{"compound": "PbTe2Zn", "space_group": "R-3m, no. 166", "system": "lattice parameters set to PbCdTe2 values", "method": "DFT (PBE)", "remark": "doubtful", "N(E) within ~0.2 eV of EF [states/eV per atom]": 0.159}
{"compound": "Al3B3N8Sc2", "space_group": "Pm, no. 6", "system": "at 2 GPa", "method": "r2SCAN meta-GGA", "longest Sc bond length in the first coordination shell [angstrom]": 2.274, "volumetric strain [%]": -0.941}
{"compound": "MoCrSe6", "space_group": "Pm", "system": "at 4.5 GPa", "method": "r2SCAN meta-GGA", "N(E) within ~0.2 eV of EF [states/eV per atom]": 0.295}
{"compound": "NbO4Ru", "space_group": "Cmmm, no. 65", "method": "MACE-MPA-0 (machine-learned potential)", "remark": "without LO-TO splitting", "highest optical phonon frequency at Γ [cm⁻¹]": 609}
{"compound": "Ag5Cl2NS4", "space_group": "Amm2, no. 38", "method": "r2SCAN meta-GGA", "remark": "doubtful", "hole effective mass (harmonic mean over directions) [m₀]": 0.837}
{"compound": "Ni", "space_group": "I4/mmm, no. 139", "method": "DFT-LDA", "lattice parameter a [angstrom]": 2.865, "c-axis length [angstrom]": 2.469, "density ρ [g cm⁻³]": 9.618, "average nearest-neighbor distance ⟨dNN⟩ [angstrom]": 2.372, "shortest Ni–neighbor distance in the first coordination shell [angstrom]": 2.372, "longest Ni bond length in the first coordination shell [angstrom]": 2.469, "experiment": "Ni (cubic, Fm-3m): density = 8.9 g/cm³ (293 K)"}
{"compound": "GeHfSi3Ti", "space_group": "Cm, no. 8", "method": "r2SCAN meta-GGA", "formation energy per atom [eV atom⁻¹]": -0.5}
{"compound": "K2TaNbO6", "space_group": "Fm-3m", "system": "at 5 GPa", "method": "PET-MAD-S 1.6+D3(BJ) (machine-learned potential)", "mean atomic volume [Å³ per atom]": 12}
{"compound": "rock salt BrNa", "space_group": "Fm-3m, no. 225", "system": "-3.6% (001) biaxial strain, out-of-plane dimension fixed", "method": "HSE06@PBE", "theoretical band gap [eV]": 5.5, "experiment": "unstrained BrNa (Fm-3m): band gap = 7.1 eV"}
{"compound": "Mn2Te3", "space_group": "R-3c", "system": "+0.8% biaxial strain in the (0001) plane", "method": "DFT-LDA", "N(E) within ~0.2 eV of EF [states/eV per atom]": 0.845, "largest atomic spin magnetic moment [μB]": 2.499}
{"compound": "CdO2Sn", "space_group": "P4mm, no. 99", "method": "rVV10", "remark": "doubtful: the cell is unstable against strain in DFT", "elastic stiffness constant C11 [GPa]": 43.69, "elastic stiffness constant C12 [GPa]": 57.30, "elastic stiffness constant C13 [GPa]": 16.30, "elastic stiffness constant C33 [GPa]": 26.84, "elastic stiffness constant C44 [GPa]": -13.27}
{"compound": "WC-type NTa", "method": "DFT (PBE)", "N(E) within ~0.2 eV of EF [states/eV per atom]": 0.032}
{"compound": "Tl3Mn2F7", "space_group": "I4/mmm", "method": "PBE+U", "lattice parameter a [angstrom]": 4.302, "c-axis length [angstrom]": 22.68}
{"compound": "Ge3SrZn6Zr", "space_group": "P-6, no. 174", "method": "DFT (PBEsol)", "density ρ [g cm⁻³]": 6.780, "average nearest-neighbor distance ⟨dNN⟩ [angstrom]": 2.597, "lattice parameter a [angstrom]": 7.478, "c-axis length [angstrom]": 3.990, "mean Zr-site bond distance (CN = 9) [angstrom]": 2.924}
{"compound": "Ba2Hf7O16", "space_group": "R-3, no. 148", "method": "r2SCAN meta-GGA", "remark": "doubtful: it includes the strain energy of another functional's geometry", "formation energy per atom [eV atom⁻¹]": -3.8}
{"compound": "Ru4GeSi3", "space_group": "R3", "system": "+1.5% uniaxial strain along [0001], other dimensions held", "method": "GW (G0W0@PBE)", "remark": "doubtful: the step to a band edge, which was taken from another method's bands, may not hold here", "theoretical Eg^dir [eV]": 0.361}
{"compound": "Ge4Hf2NbTa", "space_group": "Pmmm, no. 47", "system": "+2.4% (001) biaxial strain, out-of-plane dimension fixed", "method": "DFT (PBEsol)", "N(E) within ~0.2 eV of EF [states/eV per atom]": 0.512, "strain energy per atom [meV atom⁻¹]": 17.29, "average in-plane stress (σxx + σyy)/2 (tensile > 0) [GPa]": 6.575}
{"compound": "CoRu3Si8", "space_group": "Pm-3m, no. 221", "method": "r2SCAN meta-GGA", "N(E) within ~0.4 eV of EF [states/eV per atom]": 0.486}
{"compound": "Al3Ga2N8Sc3", "space_group": "Cm, no. 8", "method": "r2SCAN meta-GGA", "theoretical Eg^dir [eV]": 2.045}
{"compound": "HgZnSe2", "space_group": "P3m1", "method": "SevenNet-0 (machine-learned potential)", "formation energy per atom [eV atom⁻¹]": -0.4}
{"compound": "monoclinic NiO4W", "method": "DFT (PBE)", "remark": "doubtful", "hole effective mass (harmonic mean over directions) [m₀]": 2.437}
{"compound": "MgMnTe2", "space_group": "P3m1", "method": "DFT (PBEsol)", "lattice parameter a [angstrom]": 4.504, "c-axis length [angstrom]": 21.84, "density ρ [g cm⁻³]": 4.342, "average nearest-neighbor distance ⟨dNN⟩ [angstrom]": 2.729}
{"compound": "Cd2S2SeZn", "space_group": "P3m1, no. 156", "system": "uniaxially strained by +1.2% along [11-20]", "method": "Stillinger-Weber (force field)", "strain energy per atom [meV atom⁻¹]": 1.103, "tension-positive uniaxial stress [GPa]": 1.213}
{"compound": "CdS", "space_group": "P6_3mc, no. 186", "system": "lattice parameters set to CdSe values", "method": "r2SCAN meta-GGA", "hole effective mass (harmonic mean over directions) [m₀]": 0.396, "experiment": "unstrained CdS (P63mc): hole mass = 0.8 m_e (density-of-states)"}
{"compound": "L11 CuPt", "system": "biaxially strained by -1% in the (0001) plane", "method": "r2SCAN meta-GGA", "lattice strain perpendicular to the (0001) planes [%]": 0.870}
{"compound": "rock salt CTa", "method": "PET-OMat-S (machine-learned potential)", "mean atomic volume [Å³ per atom]": 11, "experiment": "volume = 11.04 Å³/atom (diffraction)"}
{"compound": "AsBrCd2", "system": "free-standing 2D crystal, uniaxial ΔL/L0 = +2.4% along the in-plane direction orthogonal to a shortest lattice vector", "method": "DFT (PBE)", "remark": "doubtful: the k-mesh, or the interpolation on it, may be too coarse", "shortest Br–neighbor distance in the first coordination shell [angstrom]": 2.874, "resulting in-plane strain in the transverse direction [%]": -1.528}
{"compound": "Sb2Se3", "system": "free-standing 2D crystal", "method": "LAK", "E_vac − E_VBM [eV]": 5.7}
{"compound": "S2Se6VZr3", "space_group": "Pm, no. 6", "system": "lattice parameters set to HfZr3S2Se6 values", "method": "PBE+D3(BJ)", "theoretical band gap [eV]": 0.0}
{"compound": "Co3Ag2Cu", "space_group": "P3m1", "system": "+1.6% biaxial strain in the (0001) plane", "method": "DFT (PBE)", "magnetization M [μ_B/atom]": 0.8}
{"compound": "CuTi", "space_group": "P3m1, no. 156", "method": "EAM (force field)", "remark": "without LO-TO splitting", "highest optical phonon frequency at Γ [cm⁻¹]": 282}
{"compound": "CsH2AsO4", "space_group": "P21", "method": "DFT (PBE)", "mean As-site bond distance (CN = 4) [angstrom]": 1.730}